crystal & space group & case & functional & remark & volume per atom [Å3/atom] & lab value \\
\hline
FeHgO & C2/m & spins alternating (010) planes & GGA-PBEsol & doubtful: the cells may differ in a second way, such as a distortion that only some of them made, so their differences needn't come from the stated change & 15.7 & - \\
KAlTe2 & #84 & -1.5% biaxial strain in the (001) plane & MACE-MPA-0+D3(BJ) (machine-learned potential) & - & 44.1 & - \\
VPt4 & #12 & - & PET-OMat-S (machine-learned potential) & - & 15.0 & - \\
RhCu7 & #225 & +1% biaxial strain in the (001) plane & r2SCAN+rVV10 & - & 11.7 & - \\
HfTi2C2 & P3m1 & at 2.5 GPa & r²SCAN & - & 13.1 & - \\
C14H8S6 & P21/c & at 1 GPa & rVV10 & - & 12.1 & C14H8S6 (P21/c) at ambient pressure: volume 13.42 Å³/atom (298 K, diffraction) \\
gamma-Ba4Ta2O9 & #176 & at 12 GPa & optPBE-vdW & - & 16.0 & Ba4Ta2O9 (P63/m) at ambient pressure: volume 17.83 Å³/atom (diffraction) \\
Ba3In2O5Se & #123 & - & SevenNet-0 (machine-learned potential) & - & 19.9 & - \\